First-principles data

NbSiC₂ (P4̄m2, tetragonal) by DFT (r2SCAN) => N(E) within ~0.2 eV of EF 0.648 states/eV per atom, mean carrier speed at the Fermi energy 3.533 10⁵ m/s, direction-averaged Drude plasma frequency 4.694 eV, in-plane Drude plasma frequency 5.043 eV, unscreened plasma frequency along c 3.903 eV, (ρλ)_avg over directions 9.694 10⁻¹⁶ Ω m²
perovskite KMgF₃, under 6 GPa by GW (G0W0 from PBE) => theoretical minimum direct band gap 12.32 eV
TiSiCN (P4/mmm, tetragonal) by DFT-PBEsol => lowest optical phonon frequency at Γ (imaginary shown as negative) -249.7 cm⁻¹
CaZn2P2 (P-3m1) by DFT-PBE => effective mass of electrons 0.33 mₑ
rhombohedral Bi (R3̄m, rhombohedral), under 4 GPa by DFT-PBEsol (remark: doubtful) => N(E) within ~0.2 eV of EF 0.072 states/eV per atom
TaAg₃ (Pm3̄m, cubic) by DFT (r2SCAN) => average volume per atom 17.6 A^3/atom
CsCl-type AuZn by DFT-PBEsol => N(E) within ~0.2 eV of EF 0.232 states/eV per atom, shear modulus (VRH average) 25.22 GPa, polycrystalline Young's modulus (Hill) 71.54 GPa, elastic stiffness coefficient c11 153.3 GPa, elastic stiffness coefficient c12 141.7 GPa, elastic stiffness coefficient c44 59.17 GPa [observed: C11 = 147.4 GPa (single crystal, experiment), C12 = 133.9 GPa (single crystal, experiment), C44 = 66.6 GPa (single crystal, 0 K, resonant ultrasound spectroscopy)]
RbO₃Cl (R3m, rhombohedral) by DFT (r2SCAN) => elastic stiffness coefficient c33 24.17 GPa, elastic stiffness coefficient c44 13.62 GPa, νH 0.260, polycrystalline P-wave velocity 3.405 km s⁻¹, polycrystalline shear wave velocity 1.939 km s⁻¹, elastic-constant Debye temperature TD 249.0 K